Simulation summary

formula & space group & case & method & remark & result & lab value \\
\hline
CuPt-ordered In$_{2}$AsSb & - & (11$\bar{2}$0) slab, 6.7-Å-thick slab & DFT-PBEsol & - & calculated smallest direct gap 0.524 eV & InAs0.50Sb0.50 (alloy, zinc blende, F-43m): band gap = 0.11 eV (film, 5 K, magneto-infrared transmission) \\
intermetallic La$_{3}$Al$_{11}$ & C2/m & Zn incorporated on the Al sublattice (12-fold site), site fraction 1/22 & DFT-r2SCAN & - & substitutional energy 0.10 eV & - \\
In$_{2}$Ga$_{2}$SSe$_{3}$ & P3m1 & Cd incorporated on the Ga sublattice (next to 1 Ga and 3 Se), site fraction 1/8 & PBE+D3 & doubtful & total magnetization of the cell 0.000 Bohr magnetons; highest spin moment of any atom 0.000 Bohr magnetons & - \\
Ni & Fm-3m & - & DFT (LDA) & - & electronic density of states near the Fermi level (within about 0.4 eV) 1.591 states/eV per atom; electron spin polarization in an energy window around E$_{F}$ -68.15 %; highest spin moment of any atom 0.668 Bohr magnetons & ordered moment = 0.62 μB (for Ni, neutron scattering) \\
C15 ZrMo2 & Fd-3m & neutral Mo vacancy, 24-atom cell & DFT (LDA) & - & electronic density of states near the Fermi level (within about 0.4 eV) 0.877 states/eV per atom & - \\
chalcopyrite AgInS$_{2}$ & - & (110) slab, 8.2-Å-thick slab & DFT-PBEsol & - & E$_{vac}$ − E$_{VBM}$ 5.83 eV & - \\
mercury zinc telluride HgZnTe$_{2}$ & R3m & (11$\bar{2}$0) slab, 8.9-Å-thick slab & WC & - & E$_{vac}$ − E$_{VBM}$ 5.10 eV & - \\
In$_{6}$Te$_{4}$SeS & Cm & - & PBEsol+D3(BJ) & doubtful: it includes the strain energy of another functional's geometry & mixing energy relative to In$_{6}$Se$_{5}$S and In$_{6}$Te$_{5}$S in the Cm structure 7.456 meV/atom & - \\